DFT results

According to DFT-LDA, MoNiSi (space group F-43m, No. 216) has a formation energy from the elements of 0.0 eV atom⁻¹.
According to revPBE+D3(BJ), wurtzite AlN (space group P63mc) has a directionally averaged hole effective mass (harmonic mean) of 0.682 m0.
According to MACE-MPA-0 (machine-learned potential), NbNO5 (space group P4/nmm, No. 129) has a minimum optical phonon frequency ω_min at the Γ point (imaginary modes negative) of -126.7 cm^-1.
According to DFT (PBE), cubic diamond (C) (remark: without LO-TO splitting) has a highest phonon wavenumber at q = 0 (without LO–TO splitting) of 1291 cm^-1. Experimentally, it has a highest zone-centre phonon of 1332 cm⁻¹ (diamond, single crystal, T2g, Raman).
At the r2SCAN meta-GGA level, BaSrZr2O6 (space group P4/mmm, No. 123) shows a volume of 15 Å³ per atom.
At the HSE06@PBE level, InGaAlN3 (space group P3m1) (+1.5% biaxial strain in the (11-20) plane, other dimensions held) shows a calculated energy band gap of 2.1 eV.
According to SevenNet-0 (machine-learned potential), NbSnO4 (space group Cmmm, No. 65) (remark: without LO-TO splitting) has a highest phonon wavenumber at q = 0 (without LO–TO splitting) of 653 cm^-1.
According to DFT (PBEsol), Cs3AgO (space group P6_3/mmc, No. 194) (-3% (10-10) biaxial strain, out-of-plane dimension fixed) has a ΔE vs. the undeformed cell of 5.983 meV per atom and an avg. in-plane stress (+ = tension) of -0.815 GPa.
According to rigid-ion Morse (force field), Ba2ZrTiO6 (space group P4/mmm) (+1% biaxial strain in the (100) plane) has a minimum optical phonon frequency ω_min at the Γ point (imaginary modes negative) of 101.3 cm^-1.
According to DFT (PBEsol), FeCoNi (space group P2/m, No. 10) (-1.6% axial strain in the [001] direction) has a density of states within about 0.2 eV of the Fermi energy of 0.809 states/eV per atom, a degree of spin polarisation around E_F of -61.40 % and a highest spin moment of any atom of 2.623 μB.
According to PBE0@PBE, InGaP2 (space group P3m1, No. 156) (+0.8% axial strain in the [0001] direction) has a calculated lowest direct bandgap of 2.236 eV. In experiments on unstrained InGaP2 (alloy, F-43m), the band gap is 1.9 eV (295 K).
According to DFT (PBE), KMgSb (space group P4/nmm, No. 129) ((001) in-plane biaxial strain of -2%) has a lattice constant a of 4.745 Å, a cell parameter along the c axis of 8.471 Å, a calculated density of 3.225 g/cm^3, a ⟨d_NN⟩ of 3.147 Å, a distance from potassium to the closest atom in its first coordination shell of 3.588 Å and a largest K–ligand distance in the first coordination shell of 3.812 Å. Experiment gives unstrained KMgSb (P4/nmm) a = 4.812, c = 8.202 Å.
At the DFT (PBE) level, Ru4GeSi (space group P-6m2, No. 187) shows a net magnetic moment μ of 0.3 μB per atom.
According to MACE-MPA-0 (machine-learned potential), CoCuAl5 (space group Cm, No. 8) has a volume of 14 Å³ per atom.
At the DFT (PBEsol) level, RhNiAl2 (space group P4/mmm, No. 123) ((001) in-plane biaxial strain of -1.2%) (remark: without LO-TO splitting) shows a highest phonon wavenumber at q = 0 (without LO–TO splitting) of 396 cm^-1.
At the DFT-LDA level, a 2D form of ZrS2 shows a minimum optical phonon frequency ω_min at the Γ point (imaginary modes negative) of 166.2 cm^-1.
At the DFT (PBEsol) level, HfVO4 (space group Cmmm, No. 65) (under an applied pressure of 2 GPa) shows a lattice constant a of 6.506 Å, a unit-cell parameter b of 6.567 Å, a cell parameter along the c axis of 3.075 Å, a calculated density of 7.418 g/cm^3, a ⟨d_NN⟩ of 1.945 Å and a distance from hafnium to the closest atom in its first coordination shell of 2.046 Å.
At the DFT (PBE) level, K4LiInF8 (space group C2/m, No. 12) shows a calculated lowest direct bandgap of 4.127 eV.
At the PBE+D3(BJ) level, WS2 (space group P63/mmc) (+0.8% biaxial strain in the (0001) plane) shows a ΔE vs. the undeformed cell of 1.983 meV per atom and an avg. in-plane stress (+ = tension) of 2.375 GPa.
According to DFT-LDA, tetragonal perovskite BaTiO3 (-4.5% axial strain along [001] at fixed cross-section) has a calculated lowest direct bandgap of 2.096 eV. As measured, unstrained BaTiO3 (tetragonal, P4mm) has a smallest direct gap of 3.13 eV (single crystal, 298 K, from k^2 extrapolation, optical absorption edge).
At the r2SCAN meta-GGA level, antiperovskite Fe3AlC shows a density of states within about 0.2 eV of the Fermi energy of 0.648 states/eV per atom, a degree of spin polarisation around E_F of -53.57 % and a highest spin moment of any atom of 2.068 μB.
At the PET-OMat-S (machine-learned potential) level, In2GaAl3P6 (space group Cm, No. 8) (-1% axial strain in the [010] direction) shows a ΔE vs. the undeformed cell of 0.774 meV per atom and a σ_uniaxial (tensile > 0) of -1.093 GPa.
At the DFT-LDA level, a 2D form of BiOI (uniaxial ε = +1% along the shortest lattice translation) shows a ΔE vs. the undeformed cell of 0.656 meV per atom and a uniaxial stress (tension positive) of 0.811 N/m.
According to HSEsol, cubic SrTiO3 ((110) in-plane biaxial strain of -1.2%) has a calculated energy band gap of 3.1 eV. Experimentally, unstrained SrTiO3 (perovskite, Pm-3m) has a band gap of 3.25 eV (ellipsometry).
According to DFT (PBE), HfTa2 (space group Fd-3m, No. 227) has a volume of 20 Å³ per atom.
According to DFT (PBEsol), IrNiGeSi (space group Pmn21) has a calculated density of 10.59 g/cm^3, a ⟨d_NN⟩ of 2.382 Å, a lattice constant a of 3.507 Å, a unit-cell parameter b of 5.297 Å, a cell parameter along the c axis of 5.934 Å and an average distance from the Ni site to its 10 nearest neighbors of 2.593 Å.
At the MACE-MPA-0+D3(BJ) (machine-learned potential) level, YLuO3 (space group P21/m) shows a minimum optical phonon frequency ω_min at the Γ point (imaginary modes negative) of 88.89 cm^-1.
According to PET-OMat-S (machine-learned potential), Ni4GeSi3 (space group R3, No. 146) ((0001) in-plane biaxial strain of -1%) has a volume of 12 Å³ per atom.
According to PET-OMAD-S+D3(BJ) (machine-learned potential), Ga2AlN3 (space group P3m1, No. 156) has a VRH shear modulus G of 104.5 GPa, a Hill-averaged Young's modulus of 265.6 GPa, a second-order elastic constant C11 of 363.9 GPa, a second-order elastic constant C12 of 124.0 GPa, a second-order elastic constant C13 of 92.56 GPa and a second-order elastic constant C33 of 392.2 GPa.
According to PET-OMat-S (machine-learned potential), W3MoGeSi7 (space group Imm2, No. 44) has a VRH shear modulus G of 151.4 GPa and a Hill-averaged Young's modulus of 364.4 GPa.
At the DFT (PBEsol) level, Na3SbAs2Cl2 (space group Fmm2) (at 4.5 GPa) shows a calculated energy band gap of 0.0 eV.
According to r2SCAN meta-GGA, Sr2Ca2As2O (space group Imm2, No. 44) has a volume of 25 Å³ per atom.